Computed values

orthorhombic Pd3Pb3Bi4 [Cmcm, orthorhombic] | r2SCAN+rVV10 | volume 26.1 Å³ per atom
GaAl2N3 [P3m1] | r2SCAN meta-GGA | volume 10.7 Å³ per atom
FeCoBe2 [I4/mmm], (112) surface | r2SCAN meta-GGA | work function 5.05 eV
Mg5Ta4O15 [P1] | r2SCAN meta-GGA | energy above competing phases 77 meV/atom | cohesive energy 6.49 eV/atom
K4Li3Tl2Ga3F18 [P-3m1] | r2SCAN meta-GGA | electronic permittivity by r2SCAN 2.38
hexagonal Pd2Ge, (30-32) surface plane | r2SCAN meta-GGA | surface energy 1.33 J/m²
Cr5O12 [P213] | r2SCAN+U | shear modulus 42 GPa | Young's modulus 106 GPa
tetragonal V4Ni12Cu3Zn [P4mm, tetragonal] | r2SCAN meta-GGA | largest atomic moment 1.01 μB | magnetisation 0.00 T | size of the spin polarisation at Fermi level 0.00 % | lead of parallel spins over the best other order -15 meV per magnetic atom
rhombohedral Ca3Zn3Al9Te20 [R3, rhombohedral] | r2SCAN meta-GGA | formation energy -0.77 eV per atom
GeSb2Se4 [R3m], (11-20) surface | r2SCAN+D4 | surface energy 0.43 J/m²
monoclinic ScVO4 [C2/m, monoclinic] | r2SCAN meta-GGA | volume 13.2 Å³ per atom [expt.: ScVO4 (I41/amd): volume = 11.72 Å³/atom (diffraction)]
PtGa [P63/mmc], (10-10) surface | RPBE | adsorption energy of OH by RPBE 0.08 eV